DFT results

formula & space group & theory & bulk modulus [GPa] & lab value \\
\hline
Ir$_2$O$_6$W & P321, trigonal & r2SCAN+U & 247 & - \\
FeLaO$_3$ perovskite & Pnma, orthorhombic & r2SCAN+U & 176 & bulk modulus = 172 GPa (high-pressure diffraction) \\
N$_3$ScTi$_2$ & I4/mmm, tetragonal & r²SCAN & 261 & - \\
Ni$_5$O$_8$S & R$\bar{3}$m, rhombohedral & r2SCAN+U & 148 & - \\
CaH$_5$La & P4/mmm, tetragonal & PBEsol & 65 & - \\
CoGa$_{11}$Sc$_3$ & P4/mmm, tetragonal & r²SCAN & 92 & - \\
Cu$_2$O$_{11}$Ta$_4$ & C222$_1$, orthorhombic & r2SCAN+U & 181 & - \\
AgCuMg$_2$Sb$_2$ & I$\bar{4}$c2, tetragonal & r2SCAN+rVV10 & 70 & - \\
Na3BiSe3 & I-43m & r2SCAN+rVV10 & 19 & - \\
AgUS3 & R3c & r²SCAN & 70 & - \\
BiCrO$_3$ & R3c, rhombohedral & r2SCAN+U & 138 & - \\
B$_4$Co$_7$Zn & Amm2, orthorhombic & r²SCAN & 246 & - \\
PbAs2Te4 & C2/m & r2SCAN+rVV10 & 25 & - \\
BaCaMgTe3 & Pnma & r²SCAN & 25 & - \\
NaBeP & P-6m2 & r2SCAN+rVV10 & 56 & - \\
Fe$_3$MgNa$_4$O$_{16}$P$_4$ & P$\bar{1}$, triclinic & r2SCAN+U & 96 & - \\